Computed values

crystal, space group, system, functional, computed band gap [eV], experiment
InGaMgO4, R3m, -, HSE, 3.7, -
Al2CuTi3, P-3m1, -, GGA-PBEsol, 0.0, -
Ti6TlInN2, P4/mmm, -, r²SCAN, 0.0, -
S6SnTiZr, R3, "+2% (0001) biaxial strain, out-of-plane dimension fixed", mTASK, 1.2, -
GaNi2Ti, P4/mmm, +0.8% equibiaxial strain in (001), r²SCAN, 0.0, -
Sr3V2O8, R-3m, -, PBE0, 6.1, "optical gap 3.75 eV (powder, diffuse reflectance edge)"
V2RhS4Se2, P3m1, -, HSE, 0.0, -
K5AuCl4, C2/m, -, HSE03, 3.7, -
thortveitite-type Ge2O7Sc2, C2/m, at 9 GPa, HSE, 6.7, -
MoSe6Te2W3, Pmm2, -, r2SCAN+D3(BJ), 0.9, -
ReSe4W, P-3m1, -, rev-vdW-DF2, 0.0, -
C3H5AuFAs, P21/m, -, LDA, 0.0, -
BCaGe2Ru2, P4/mmm, -, HSE, 0.0, -
Ga7InSe6Te2, P3m1, at 6 GPa, BLYP+D3(BJ), 0.0, -
Bi2TeO6, Cmce, +2% uniaxial strain along [010], DD-r2SCANH, 3.2, -
BaPbRhSr, R3m, cell parameters taken from BaSrRhGe, PBEsol+DMFT, 0.0, -